Simulation summary

| crystal | space group | case | method | remark | result | lab value |
|---|---|---|---|---|---|---|
| triclinic ordered AuIn₀.₅Al₀.₅SSe | P1 | - | HISS | - | computed lowest direct band-gap energy E_dir 3.154 eV; Hill shear modulus 15.08 GPa; polycrystalline Young's modulus (Hill) 38.03 GPa; VRH Poisson's ratio 0.261; longitudinal sound speed in the polycrystalline material 2.691 km/s; polycrystalline transverse sound velocity 1.530 km/s | - |
| GeSn3S7Se | P3m1 | on the lattice of HfSn3S7Se | LDA | - | computed lowest direct band-gap energy E_dir 0.548 eV | - |
| rhombohedral ordered Mg₀.₅Zn₀.₅O | R3m | under uniaxial strain of -1.5% in the [112̄0] direction | PBEsol | - | computed lowest direct band-gap energy E_dir 1.569 eV | Mg0.5Zn0.5O (alloy, P63mc): band gap 4.5 eV (film) |
| rhombohedral ordered Cd₀.₈Hg₀.₂Se | R3m | pressurized to 2 GPa | PBEsol | doubtful: the gap is so narrow that the bands may be crossed or inverted | computed lowest direct band-gap energy E_dir 0.077 eV | - |
| SrTl2O2 | R-3m | - | HSEsol | - | computed lowest direct band-gap energy E_dir 2.497 eV | - |
| Li2SnF6 | P-31m | on the lattice of Li2PbF6 | HSE06 | - | computed lowest direct band-gap energy E_dir 7.774 eV | - |
| double perovskite Ba2ScNbO6 | Fm-3m | at 16 GPa | GLLB-SC | - | computed lowest direct band-gap energy E_dir 5.507 eV | - |
| rhombohedral Zn₇S₂Se₃Te₂ | R3m | - | HSE06 | - | computed lowest direct band-gap energy E_dir 1.335 eV | - |
| monoclinic Ca₃Tl₃SeS₂Cl₃ | Cm | under uniaxial strain of -2% in the [100] direction | HSE06 | - | computed lowest direct band-gap energy E_dir 3.520 eV | - |
| monoclinic ordered Cs₀.₅K₀.₅InO | Cm | - | DSH | - | computed lowest direct band-gap energy E_dir 2.338 eV | - |
| Ag2CdSiS4 | Pmn21 | -2.4% biaxial strain in the (010) plane | HSE06 | - | computed lowest direct band-gap energy E_dir 2.232 eV | unstrained Ag2CdSiS4 (Pmn21): band gap 2.56 eV (powder, diffuse reflectance) |
| rhombohedral CsLi₂BiBr₆ | R3̄ | biaxially strained by +1% in the (101̄0) plane | HSE03 | - | computed lowest direct band-gap energy E_dir 4.099 eV | - |
| tetragonal ordered In₀.₈Ga₀.₂P₀.₈As₀.₂ | I4̄m2 | pressurized to 2 GPa | DSH | - | computed lowest direct band-gap energy E_dir 1.492 eV | - |
| orthorhombic BaMg₂S₃ | Immm | - | LAK | - | computed lowest direct band-gap energy E_dir 2.972 eV | - |
| Al2CO | P-4m2 | - | RS-DDH | - | computed lowest direct band-gap energy E_dir 2.581 eV | - |
| tetragonal BeCdSe₂ | P4̄m2 | constrained to the BeZnSe₂ lattice | r²SCAN50 | - | computed lowest direct band-gap energy E_dir 5.581 eV | - |
| hexagonal CaZnOTe | P6₃mc | constrained to the SrZnOTe lattice | DD-RSH-CAM | - | computed lowest direct band-gap energy E_dir 2.774 eV | - |
| monoclinic silver plumbite (Ag₂PbO₂) | C2/c | biaxially strained by +1.2% in the (010) plane | SCAN+rVV10 | - | computed lowest direct band-gap energy E_dir 1.737 eV | - |
| tetragonal NbVO₅ | P4/nmm | pressurized to 6 GPa | HSE06 | - | computed lowest direct band-gap energy E_dir 3.172 eV | - |
| RaSnF6 | R-3 | at 12 GPa | HSE06 | - | computed lowest direct band-gap energy E_dir 7.904 eV | - |
| In2GaAl2P5 | I-4m2 | - | mTASK | - | computed lowest direct band-gap energy E_dir 2.641 eV | - |
| trigonal BaRhO₆I | P312 | [112̄0]–[0001] shear strain: +2.25% | HISS+SOC | - | computed lowest direct band-gap energy E_dir 4.452 eV | - |
| tetragonal KTlH₂Br₄ | I422 | - | B3LYP | - | computed lowest direct band-gap energy E_dir 4.909 eV; Hill shear modulus 4.52 GPa; polycrystalline Young's modulus (Hill) 11.93 GPa; C11 19.39 GPa; C12 13.11 GPa; C13 5.59 GPa | - |
| tetragonal LaLuV₂O₈ | I4̄m2 | - | r²SCAN+D3(BJ)-ATM | - | computed lowest direct band-gap energy E_dir 3.388 eV | - |